Formula  Space group  System  experiment  Method  Calculated E_g [eV]
MgSnO3 (magnesium metastannate)  Cmcm  -  MgSnO3 (phase not stated): optical gap 3.38 eV (film, direct allowed, spray-deposited from 1:1 Mg:Sn solution, annealed at 500 C, Tauc plot)  DD-r2SCANH  5.19
beta-silicon nitride  -  +1.5% equibiaxial strain in (0001)  unstrained Si3N4 (amorphous): band gap 5.0 eV (298 K)  TPSSh  5.35
SrGaP  P4/nmm  with the lattice vectors of SrSnP  -  vdW-DF-cx  0.00
KRbI2BrCl  P1  -  -  MGGAC  2.90
Y2TeSe  P4mm  -  -  DFT-PBEsol  0.00
RbIF  I4/mmm  -  -  HISS  2.97
MgSnTe2  R-3m  at 2 GPa  -  DFT-HSE06  0.00
CaClAt  P4/nmm  -  -  rVV10  2.86
Sc6Sn2C  Fm-3m  -  -  mBEEF  0.00
Tl2SbBi  I-42d  -  -  DFT-PBEsol  0.00
CdHgS2  Cm  -  -  DD-RSH-CAM  1.45
Ti3LiAl2  Cmmm  -  -  r2SCAN+SOC  0.00
Ti2Bi5S12  C2/m  -  -  DFT-HSE06  0.00
MgHg4STe4  I-4m2  +1.5% equibiaxial strain in (001)  -  DFT-HSE06  0.52
tetragonal scheelite BiVO4  I41/a  +2% uniaxial strain along [001]  -  DFT-HSE06  3.35
C  Fd-3m  -1.2% biaxial strain in the (110) plane  unstrained C (diamond, Fd-3m): band gap 5.5 eV (300 K)  CAM-B3LYP  8.57
GeSiC2  P-6m2  under uniaxial strain of +0.5% in the [11-20] direction  -  M11  6.46
CdMg4SSe4  I-4m2  -  -  DFT-PBEsol  1.96
Ba2LaNbO6  C2/m  -  -  DD-RSH-CAM  5.78
OsIr3  Cmmm  -  -  HSEsol+SOC  0.00
BaIn2  P6/mmm  -  -  DFT-HSE06  0.00
Pt3Au6ZnHg2  Cmm2  (100)-plane biaxial strain: +2%, cell clamped out of plane  -  GAM  0.00
ScTi2Si2  P4/mbm  -  -  DFT-HSE06  0.00
ZnCd3Te3S  Cm  -  -  DFT-PBEsol  0.69
LuNi2B2C  I4/mmm  +1.5% uniaxial strain along [001], other dimensions held  unstrained LuNi2B2C (I4/mmm): band gap 0 eV (a metal, no gap)  SCAN+rVV10  0.00
Cs2SiAs2  Ibam  -  -  GW (G₀W₀@r2SCAN)  2.14
Ni9Cu2Ag  C2/m  -  -  DFT-HSE06  0.00
V5Ni  P-1  -  -  HSE12  0.00
Mg2Nb2Se7  C2/m  -  -  DFT (LDA)  0.00
Sr4OSe3  P4/mmm  -  -  DFT-HSE06  2.66
Zn4SSeTe2  R3m  -  -  rMS-RPBEl  0.70
IrAuCu2  R3m  with the lattice vectors of NiAuCu2  -  r2SCAN+rVV10  0.00